Formula & Space group & Theory & R2SCAN gap with the coupling [eV] & measured \\
\hline
C$_7$H$_6$BNO$_2$ & P2$_1$/c, no. 14 & r2SCAN + SOC & 3.66 & - \\
La$_4$O$_3$Br$_4$ & Pmm2, no. 25 & r2SCAN + SOC & 0.74 & - \\
RbCdGaF$_6$ & Imma, no. 74 & r2SCAN + SOC & 4.96 & - \\
Ca$_2$BrClF$_2$ & P4mm, no. 99 & r2SCAN + SOC & 5.77 & - \\
K$_3$BiO$_3$ & I$\bar{4}$3m, no. 217 & r2SCAN + SOC & 3.21 & - \\
Na$_2$PtS$_2$ & Cmc2$_1$, no. 36 & r2SCAN + SOC & 1.41 & - \\
Cs$_2$NaSe$_2$ & C2/m, no. 12 & r2SCAN + SOC & 1.48 & - \\
CuC4NH3I & P-1 & r2SCAN + SOC & 0.85 & optical gap = 2.28 eV (powder, diffuse reflectance) \\
cotunnite-type magnesium hydride & - & r2SCAN + SOC & 2.47 & - \\
barium bromapatite (Ba$_5$(PO$_4$)$_3$Br) & - & r2SCAN + SOC & 5.80 & - \\
Rb$_4$Sn$_3$Cl$_{10}$ & I4/mmm, no. 139 & r2SCAN + SOC & 0.94 & - \\
K2PdBr4F2 & C2/m & r2SCAN + SOC & 0.69 & - \\
C$_{10}$H$_{10}$Cl$_2$N$_6$O & P$\bar{1}$, no. 2 & r2SCAN + SOC & 3.59 & - \\
CaAgPaS$_4$ & Imma, no. 74 & r2SCAN + SOC & 1.58 & - \\
Rb6Be8O11 & P-1 & r2SCAN + SOC & 3.44 & - \\
marcasite-type RuP2 & Pnnm & r2SCAN + SOC & 0.62 & optical gap = 0.8 eV (298 K) \\
ScIn(PO$_4$)$_2$ & I$\bar{4}$m2, no. 119 & r2SCAN + SOC & 4.78 & - \\
rhombohedral bismuth selenide & - & r2SCAN + SOC & 0.00 & band gap = 0.27 eV (tetradymite, 298 K) \\
RbK2AlSb2 & Ibam & r2SCAN + SOC & 1.10 & - \\
Mg$_2$Pd$_3$O$_8$ & C2/m, no. 12 & r2SCAN + SOC & 1.39 & - \\
orthorhombic silver gallium sulfide & - & r2SCAN + SOC & 1.70 & AgGaS2 (Pna21): band gap = 2.7 eV (nanostructure, 295 K, optical absorption) \\
Li$_2$CrO$_4$·2H$_2$O & P2$_1$2$_1$2$_1$, no. 19 & r2SCAN + SOC & 3.34 & - \\
Tl$_2$TiCl$_4$F$_2$ & C2/m, no. 12 & r2SCAN + SOC & 2.16 & - \\
Zr$_2$O(AsO$_4$)$_2$ & C2/m, no. 12 & r2SCAN + SOC & 5.14 & - \\
Zn$_3$AsI$_3$ & Pm, no. 6 & r2SCAN + SOC & 1.97 & - \\
C13H12ClN3O3S & P-1 & r2SCAN + SOC & 3.38 & - \\
Sr$_4$SnO$_6$ & R$\bar{3}$c, no. 167 & r2SCAN + SOC & 3.74 & - \\
ilmenite-type ZnTiO3 & R-3 & r2SCAN + SOC & 3.48 & band gap = 3.1 eV \\
C$_5$H$_{16}$ClN$_2$O$_4$PPd & P$\bar{1}$, no. 2 & r2SCAN + SOC & 2.49 & - \\
GaTiF$_5$ & C2/c, no. 15 & r2SCAN + SOC & 1.87 & - \\
Na$_{10}$O$_3$Br$_4$ & I4/mmm, no. 139 & r2SCAN + SOC & 2.61 & - \\
K$_6$O(SO$_4$)$_2$ & Fm$\bar{3}$m, no. 225 & r2SCAN + SOC & 2.79 & - \\